First-principles data

At the PBE+D3(BJ) level, Cs2Au2Br5Cl (Fmm2) (+3% biaxial strain in the (001) plane) shows a calculated band gap of 0.90 eV. At the WC level, BaS2 (C2/c) shows an atomic volume of 28.5 Å³/atom. Measurements on it find a volume of 29.04 Å³/atom (diffraction). According to PBE, Nb3VC2 (P3m1) (+3% shear strain between [1-100] and [11-20]) has an average distance from each atom to its closest neighbor of 2.125 Å, a minimum distance from Nb to its nearest neighbors of 2.161 Å and a distance from Nb to its farthest first-shell neighbor of 2.215 Å. According to PBEsol, Fe2CoNi (P2/m) (+2% uniaxial strain along [010]) has a total magnetic moment per atom of 1.86 Bohr magnetons per atom. At the Tersoff (force field) level, 3C-SiC (F-43m) (-0.5% biaxial strain in the (001) plane) shows an E_strained − E_unstrained of 0.780 meV per atom and an average of the two in-plane principal stresses (tension taken as positive) of -2.494 GPa. At the r2SCAN level, TaTiSi2 (R-3m) (-3% biaxial strain in the (0001) plane, other dimensions held) shows a density of states within about 0.2 eV of the Fermi energy of 0.522 states/eV per atom and a ⟨v_F⟩ of 4.616 10⁵ m/s. At the LDA level, rhombohedral KNbO3 (R3m) (at 6 GPa) (remark: without LO-TO splitting) shows an ω_max(Γ) of 581 cm⁻¹. In the lab, KNbO3 (R3m) at ambient pressure shows a highest zone-centre phonon of 600 cm⁻¹ (A1(TO) frequency). According to PBE, Fe3GaO6 (R3) (-1% biaxial strain in the (0001) plane) has a total magnetic moment per atom of 0.50 Bohr magnetons per atom. At the WC level, ZrHfSi2 (P21/m) shows an atomic volume of 17.1 Å³/atom. At the r2SCAN level, WTeO6 (P4/mmm) (at 5 GPa) shows a dilatation ΔV/V of -2.046 %. At the MS2 level, ScGaAl2P4 (P4/mmm) shows a density of states within about 0.2 eV of the Fermi energy of 0.262 states/eV per atom. At the PBE level, In3GaP4 (P-4m2) (-0.8% biaxial strain in the (001) plane) shows an E_strained − E_unstrained of 0.972 meV per atom and an average of the two in-plane principal stresses (tension taken as positive) of -0.763 GPa. At the PBEsol level, TiRuIr2O8 (Pmmm) shows a density of states within about 0.4 eV of the Fermi energy of 0.528 states/eV per atom. According to PBE, Nb4CN3 (Cmmm) (+4.5% shear strain between [001] and [100]) has a density of states within about 0.2 eV of the Fermi energy of 0.414 states/eV per atom, an E_strained − E_unstrained of 15.47 meV per atom and a shear stress σ_s of 9.931 GPa. According to LDA, Cu2ZnSnO4 (P-3m1) (remark: doubtful) has a total magnetic moment per atom of 0.06 Bohr magnetons per atom. At the PBEsol level, Nb2WO6 (P42/mnm) shows an atomic volume of 11.4 Å³/atom. According to GW (G0W0@PBE), Hf3TiO8 (I-42m) has a calculated band gap of 5.44 eV. According to SevenNet-0 (machine-learned potential), Nb3VO8 (P2/m) has an incompressibility of 148 GPa. At the WC+SOC level, MoReS2Se2 (Pm) shows a density of states within about 0.4 eV of the Fermi energy of 0.191 states/eV per atom. At the PET-OMat-S (machine-learned potential) level, Hf2TiNiSi8 (Pm) (+4.5% biaxial strain in the (001) plane) shows an E_strained − E_unstrained of 26.84 meV per atom and an average of the two in-plane principal stresses (tension taken as positive) of 5.827 GPa. At the r²SCAN+D3(BJ) level, InGaO2 (R3m) shows an atomic volume of 14.7 Å³/atom. According to AM05, La2O3 (P6/mmm) (started as P-62m) has a calculated band gap of 1.61 eV. Experimentally, La2O3 (P-3m1) has a band gap of 5.4 eV (single crystal, optical absorption edge). At the r2SCAN level, Ni4SiGe3 (Pm) (+1.2% shear strain between [001] and [010]) shows a calculated band gap of 0.00 eV. At the PET-OMat-S (machine-learned potential) level, CuPt-ordered In2AsSb shows an atomic volume of 33.1 Å³/atom. At the PBE level, rutile SnO2 shows a calculated lowest direct bandgap of 0.632 eV. Experimentally, it has a band gap of 3.6 eV (n-type). At the GFN1-xTB (tight binding) level, TiMoS4 (P-6m2) (+3% biaxial strain in the (0001) plane) (remark: doubtful: it relaxed to a cell whose proportions differ from the given one's by over 8%) shows an E_strained − E_unstrained of 17.62 meV per atom and an average of the two in-plane principal stresses (tension taken as positive) of 4.811 GPa. According to PBE, Hf2Zr (P-3m1) (at 1 GPa) has an atomic volume of 22.6 Å³/atom. According to PET-OMat-S (machine-learned potential), Ba2YInSe5 (Cmc21) (+4.5% biaxial strain in the (001) plane, other dimensions held) has an E_strained − E_unstrained of 27.18 meV per atom and an average of the two in-plane principal stresses (tension taken as positive) of 2.788 GPa. At the PBE level, HfMoCN (P3m1) (+1.5% biaxial strain in the (0001) plane) shows a density of states within about 0.2 eV of the Fermi energy of 0.417 states/eV per atom and a ⟨v_F⟩ of 3.845 10⁵ m/s. According to revPBE, InAlN2 (R3m) (at 8 GPa) has a calculated band gap of 1.02 eV. In experiments on Al0.5In0.5N (alloy, wurtzite, P63mc), the optical gap is 2.56 eV (film, sputtered on sapphire, degenerate n-type 10^20-10^21 cm-3, Burstein-Moss shifted). According to r2SCAN, CsCl-type RbBr (Pm-3m) (+2.25% uniaxial strain along [110]) has a min. optical phonon freq. at Γ (imag. as negative) of 68.85 cm⁻¹. According to optB88-vdW, NbSe2 (P63/mmc) (at 2 GPa) has a calculated band gap of 0.00 eV. In experiments on NbSe2 (P63/mmc) at ambient pressure, the band gap is 0 eV (a metal, no gap).